First-principles data

rhombohedral FrPtF6 (R-3m) | r2SCAN | lowest optical-branch frequency at the BZ center (negative for an imaginary mode) 45.59 cm^-1
triclinic AgSnF6 (P-1), +3% biaxial strain in the (001) plane, other dimensions held | PBEsol (remark: without LO-TO splitting) | maximum zone-center phonon frequency (no LO-TO splitting) 578 cm^-1
tetragonal AlBAs2 (P-4m2) | r2SCAN | lowest optical-branch frequency at the BZ center (negative for an imaginary mode) 84.74 cm^-1
trigonal ordered Si0.5Ge0.5 (P3m1) | M05-2X | calculated minimum direct band gap 3.155 eV
tetragonal Nb2Ni (I4/mcm) | optB88-vdW | mean density of states in a window of roughly ±0.2 eV centred on E_F 1.232 states/eV per atom
ZrPdGe (F-43m), on the lattice of TiPdGe | r2SCAN | average nearest-neighbour interatomic distance 2.564 Å | mean Zr-site bond distance (CN = 4) 2.564 Å
tetragonal Sc3Ru2Au (P4/mmm) | PBEsol | lowest optical-branch frequency at the BZ center (negative for an imaginary mode) 80.76 cm^-1 | phonon contribution to the c-axis resistivity at 300 K 7.623 uOhm cm | electron-phonon interaction constant lambda 0.157 | electron mean free path λ (300 K) 19.25 nm
SrAg2SiS4 (I222) | HSE06 | ΔH_f -0.99 eV atom⁻¹
triclinic ordered TiS0.5Se1.5 (P-1) | r²SCAN+rVV10 | lowest optical-branch frequency at the BZ center (negative for an imaginary mode) 54.30 cm^-1
cubic Ti2MoRu (Fm-3m) | RPA@r²SCAN | ΔH_f -0.34 eV atom⁻¹
SnTe (Pnma), at 2 GPa | rev-vdW-DF2 | V/N 29.9 Å^3/atom [experiment: SnTe (Fm-3m) at ambient pressure: volume 31.45 Å³/atom (diffraction)]
monoclinic AgCdGaSe3 (Cm) | r2SCAN | V/N 26.2 Å^3/atom
Cu4HgO5 (I4/m) | PBEsol | incompressibility 122 GPa
hexagonal NiIr5 (P-6m2) | PET-OMat-S (machine-learned potential) (remark: without LO-TO splitting) | maximum zone-center phonon frequency (no LO-TO splitting) 244 cm^-1
fluorite-type CrO2 (Fm-3m) | WC | lowest optical-branch frequency at the BZ center (negative for an imaginary mode) 385.4 cm^-1
cubic MnFeIn2 (Fm-3m) | PBEsol | net magnetic moment μ 1.26 Bohr magnetons per atom
rhombohedral Na2HfSeO6 (R-3) | PBEsol | average electron effective mass 0.53 m₀
monoclinic SrHfV2O8 (C2/m), +1.5% uniaxial strain along [001] | r2SCAN | static dielectric constant 15.9
monoclinic LaAg3Zn (Cm) | PBEsol (remark: without LO-TO splitting) | maximum zone-center phonon frequency (no LO-TO splitting) 218 cm^-1
rhombohedral ordered Sr0.5Ca0.5BiO3 (R3) | r²SCAN+D3(BJ)-ATM | average high-frequency dielectric constant 4.582 | long-wavelength index of refraction (isotropic average) 2.141 | refractive index difference n_e − n_o 0.021
hexagonal LaPdSi (P-6m2) | r²SCAN+SOC | mean density of states in a window of roughly ±0.2 eV centred on E_F 0.683 states/eV per atom | average Fermi velocity 4.096 10⁵ m/s
orthorhombic BeZn2O3 (Imm2) | r²SCAN+rVV10 | ΔH_f -2.06 eV atom⁻¹
monoclinic NaLi5O6 (Cm) | PBEsol | harmonic average of the effective mass of holes over crystal directions 2.916 m₀ | G_H 27.06 GPa | Hill-averaged Young's modulus 70.48 GPa | Γ-point frequency of the computational cell's topmost phonon branch 875.0 cm^-1 | ΔE_mix vs. C2/m LiO and C2/m NaO 18.18 meV per atom | Voigt-Reuss-Hill Poisson ratio ν_VRH 0.302
rhombohedral Pb3SnS4 (R-3m), at 8 GPa | LDA (remark: without LO-TO splitting) | maximum zone-center phonon frequency (no LO-TO splitting) 265 cm^-1
monoclinic ordered Ba1.5Sr0.5ZnAsSb (Pm) | r²SCAN+SOC | V/N 34.3 Å^3/atom
BaZrN2 (I-42d) | PBEsol | harmonic average of the effective mass of holes over crystal directions 0.891 m₀ | G_H 27.77 GPa | Hill-averaged Young's modulus 75.22 GPa | total-energy difference E − E_P4/nmm 94.01 meV per atom | Voigt-Reuss-Hill Poisson ratio ν_VRH 0.354
rhombohedral AgSn2Sb (R-3m) | PBEsol | density ρ 7.652 g/cm³ | average nearest-neighbour interatomic distance 2.894 Å | cell parameter a 4.211 Å | cell parameter along the c axis 19.80 Å | mean Ag-site bond distance (CN = 6) 2.846 Å
orthorhombic Zr2Zn3In (Pmm2) | HSE06 | V/N 18.5 Å^3/atom
Heusler MnCo2Sn, +3% uniaxial strain along [110] | r²SCAN+rVV10 | mean density of states in a window of roughly ±0.2 eV centred on E_F 0.448 states/eV per atom | average Fermi velocity 4.732 10⁵ m/s | spin polarization near the Fermi level 15.28 % | highest spin moment of any atom 3.464 μB | E(ε) − E(0) 8.774 meV per atom | longitudinal stress in uniaxial tension (+) or compression (−) 7.215 GPa [experiment: unstrained MnCo2Sn (L2_1, Fm-3m): ordered moment 3.6 μB (for Mn)]
rhombohedral CsNa2ScCl6 (R3) | HISS (remark: doubtful) | average electron effective mass 6.72 m₀
tetragonal Eu3Zn2Ga (P4/mmm) | PBEsol | net magnetic moment μ 3.49 Bohr magnetons per atom
orthorhombic MgCd2Te3 (Cmc2_1), -2.25% uniaxial strain along [001] | MACE-MPA-0 (machine-learned potential) | E(ε) − E(0) 2.712 meV per atom | longitudinal stress in uniaxial tension (+) or compression (−) -1.047 GPa